We ran r²SCAN on monoclinic Cu2P4Sr3 in #12 and found that its C44 is 24.0 GPa, its C55 is 42.3 GPa, its C66 is 22.3 GPa, its C15 is 0.8 GPa, its C25 is -12.1 GPa and its C35 is -5.5 GPa.

When orthorhombic CeZn3 in #62 is calculated with r²SCAN, the C44 is 22.7 GPa, the C55 is 32.5 GPa and the C66 is 32.3 GPa.

We ran r²SCAN on tetragonal FeRu2W in #123 and found that its C11 is 360 GPa, its C12 is 161 GPa, its C13 is 274 GPa, its C33 is 368 GPa, its C44 is 185 GPa and its C66 is 161 GPa.

When MgTaCo2 in P4/mmm is calculated with r²SCAN, the C11 is 249 GPa, the C12 is 84.5 GPa, the C13 is 57.9 GPa, the C33 is 169 GPa, the C44 is 77.4 GPa and the C66 is 95.4 GPa.

We ran r²SCAN on cubic SrTiO3 in Pm-3m and found that its C11 is 353 GPa, its C12 is 108 GPa and its C44 is 122 GPa. When SrTiO3 (Pm-3m) is measured, the C11 is 318 GPa (cubic, single crystal, 298 K), the C12 is 102.7 GPa (single crystal, 300 K) and the C44 is 122 GPa (cubic perovskite).

We ran r²SCAN on LaZrTaN3 in P21/m and found that its C44 is 146 GPa, its C55 is 95.9 GPa, its C66 is 119 GPa, its C15 is 15.0 GPa, its C25 is -11.5 GPa and its C35 is 4.8 GPa.

When triclinic Mo2Ni3O11Se in #2 is calculated with r2SCAN+U, the C24 is 5.2 GPa, the C25 is 3.7 GPa, the C26 is 3.3 GPa, the C34 is 14.3 GPa, the C35 is 13.4 GPa and the C36 is 0.4 GPa.

We ran r2SCAN+U on triclinic Fe10O11 in #2 and found that its C44 is 62.5 GPa, its C55 is 68.1 GPa, its C66 is 66.6 GPa, its C14 is -8.6 GPa, its C15 is -8.9 GPa and its C16 is 16.7 GPa.

We ran r²SCAN on tetragonal BiOSe in #139 (remark: elastically unstable) and found that its C11 is 134 GPa, its C12 is 74.7 GPa, its C13 is 41.4 GPa, its C33 is 120 GPa, its C44 is -2.0 GPa and its C66 is 61.8 GPa.

We ran r2SCAN+rVV10 on orthorhombic As2La4Sb in #63 and found that its C11 is 103 GPa, its C12 is 46.7 GPa, its C13 is 33.0 GPa, its C22 is 81.1 GPa, its C23 is 48.9 GPa and its C33 is 76.2 GPa.

When orthorhombic AlNTi3 in #63 is calculated with r²SCAN, the C44 is 104 GPa, the C55 is 126 GPa and the C66 is 138 GPa.

We ran r²SCAN on trigonal ordered ZrNi2In0.5Al0.5 in #164 and found that its C11 is 252 GPa, its C12 is 117 GPa, its C13 is 107 GPa, its C33 is 229 GPa, its C44 is 56.7 GPa and its C14 is 2.9 GPa.